When a (100)-oriented Al2Ga2Yb surface [I4/mmm] (8.3 Å film) is calculated with HSE06 hybrid DFT, the density of states within about 0.2 eV of the Fermi energy is 0.343 states/eV per atom.
When the (100) surface of LaPdBi2 [P4/nmm] (9.3 Å film) is calculated with HSE06 hybrid DFT, the density of states within about 0.2 eV of the Fermi energy is 0.477 states/eV per atom.
We ran r2SCAN meta-GGA on a (11-20)-oriented InNbHfC surface [P-3m1] (6.4 Å film) and found that its density of states within about 0.2 eV of the Fermi energy is 0.589 states/eV per atom.
We ran DFT (PBEsol) on a (0001)-oriented AgPt4 surface [R-3m] (11.6 Å film) and found that its density of states within about 0.2 eV of the Fermi energy is 1.737 states/eV per atom.
When CoGe [Pnma] is calculated with HSE06 hybrid DFT, the density of states within about 0.2 eV of the Fermi energy is 0.516 states/eV per atom.
We ran DFT (PBEsol) on a (001)-oriented tellurium surface [Pm-3m] (6.5 Å film) (remark: doubtful) and found that its density of states within about 0.2 eV of the Fermi energy is 0.717 states/eV per atom.
We ran r²SCAN+D3(BJ)+SOC on a (11-20)-oriented AlAuNb surface [P-6m2] (13.1 Å film) and found that its density of states within about 0.2 eV of the Fermi energy is 0.560 states/eV per atom.
We ran rVV10 on Ta2S [P4/nmm] and found that its density of states within about 0.2 eV of the Fermi energy is 0.612 states/eV per atom.
When a (111)-oriented Rh6Hf2C surface [Fm-3m] (13.7 Å film) is calculated with r2SCAN meta-GGA, the density of states within about 0.2 eV of the Fermi energy is 0.868 states/eV per atom.
When a (010)-oriented Al4Cu5Co surface [C2/m] (7.9 Å film) is calculated with r2SCAN meta-GGA, the density of states within about 0.2 eV of the Fermi energy is 0.405 states/eV per atom and the largest single-site spin moment (m_max) is 1.891 Bohr magnetons.
Experiment gives Co (cubic close-packed (fcc), nanocrystalline, Fm-3m) an ordered moment of 1.8 μB (film, 21.6 nm, for Co, 300 K, SQUID magnetometry). We ran HSE06 hybrid DFT on fcc cobalt metal and found that its density of states within about 0.2 eV of the Fermi energy is 0.429 states/eV per atom, its spin polarization near the Fermi level is -53.68 % and its largest single-site spin moment (m_max) is 1.988 Bohr magnetons.
We ran vdW-DF-C09 on Mo2W4Ta3 [P-3m1] and found that its density of states within about 0.2 eV of the Fermi energy is 0.473 states/eV per atom.
When a (100)-oriented SnPd2P surface [Pnma] (13.8 Å film) is calculated with optB86b-vdW, the density of states within about 0.2 eV of the Fermi energy is 0.423 states/eV per atom.
When a (110)-oriented Ni4ScMg3 surface [P4/mmm] (4.4 Å film) is calculated with r2SCAN meta-GGA, the density of states within about 0.2 eV of the Fermi energy is 0.727 states/eV per atom.
We ran r2SCAN meta-GGA on a film with its surfaces parallel to the (001) planes of Ga2Ti (about 12 Å thick) and found that its density of states within about 0.2 eV of the Fermi energy is 0.382 states/eV per atom.
When InFeSc2 [P4/mmm] is calculated with r2SCAN meta-GGA, the density of states within about 0.2 eV of the Fermi energy is 0.339 states/eV per atom and the average vF is 4.885 10⁵ m/s.
When a (101)-oriented Sc2Ge surface [P4/nmm] (10.6 Å film) is calculated with HSE06 hybrid DFT, the density of states within about 0.2 eV of the Fermi energy is 0.680 states/eV per atom.
When a (101)-oriented PtRh4Ta5 surface [P4/mmm] (5.6 Å film) is calculated with DFT (PBEsol), the density of states within about 0.2 eV of the Fermi energy is 1.057 states/eV per atom.
We ran DFT (PBEsol) on a (11-20)-oriented Ga2Ag2Mg2Ba surface [R-3m] (11.3 Å film) (remark: doubtful) and found that its density of states within about 0.2 eV of the Fermi energy is 0.591 states/eV per atom.
When a (010)-oriented Bi3PtBa surface [Pmn2_1] (13.1 Å film) is calculated with vdW-DF3-opt2, the density of states within about 0.2 eV of the Fermi energy is 0.483 states/eV per atom.
When the (110) surface of RhNi4Al5 [P4/mmm] (4.1 Å film) is calculated with HSE06 hybrid DFT, the density of states within about 0.2 eV of the Fermi energy is 0.512 states/eV per atom.
When the (10-10) surface of Rh2Pt7 [P-31m] (4.1 Å film) is calculated with r2SCAN meta-GGA, the density of states within about 0.2 eV of the Fermi energy is 2.327 states/eV per atom.
When a (010)-oriented In4PdIrBa2 surface [Amm2] (6.8 Å film) is calculated with DFT-LDA, the density of states within about 0.2 eV of the Fermi energy is 0.465 states/eV per atom.
We ran mBEEF on a (11-20)-oriented NiSrSi2 surface [R3m] (5.8 Å film) and found that its density of states within about 0.2 eV of the Fermi energy is 0.439 states/eV per atom.
When a film with its surfaces parallel to the (110) planes of CrMo (about 10 Å thick, with Ti for the outermost Cr) is calculated with v2-sregTM, the density of states within about 0.2 eV of the Fermi energy is 0.733 states/eV per atom.
When Ta4SnC2P [P-6m2] is calculated with HSE06 hybrid DFT, the density of states within about 0.2 eV of the Fermi energy is 0.318 states/eV per atom.
We ran HISS on a (10-10)-oriented Rh3La2Ge surface [P6_3/mmc] (9.7 Å film) and found that its density of states within about 0.2 eV of the Fermi energy is 0.457 states/eV per atom.
When AlNiEr [P-62m] is calculated with HSE03, the density of states within about 0.2 eV of the Fermi energy is 0.625 states/eV per atom, the spin polarization near the Fermi level is 1.87 % and the largest single-site spin moment (m_max) is 3.036 Bohr magnetons.
When a (100)-oriented NiCaAsN surface [P4/nmm] (7.3 Å film) is calculated with HSE06 hybrid DFT, the density of states within about 0.2 eV of the Fermi energy is 0.386 states/eV per atom.
We ran r²SCAN+D3(BJ) on the (10-10) surface of Ti2CuAl3 [P63/mmc] (4.4 Å film) and found that its density of states within about 0.2 eV of the Fermi energy is 0.798 states/eV per atom, its spin polarization near the Fermi level is 0.28 % and its largest single-site spin moment (m_max) is 0.866 Bohr magnetons.
We ran DFT-LDA on a (001)-oriented Co5Se8 surface [F-43m] (14.5 Å film) and found that its density of states within about 0.2 eV of the Fermi energy is 0.683 states/eV per atom.
When a (100)-oriented Al2Pd8Sb surface [C2/m] (19.8 Å film) is calculated with DFT (PBEsol), the density of states within about 0.2 eV of the Fermi energy is 0.434 states/eV per atom.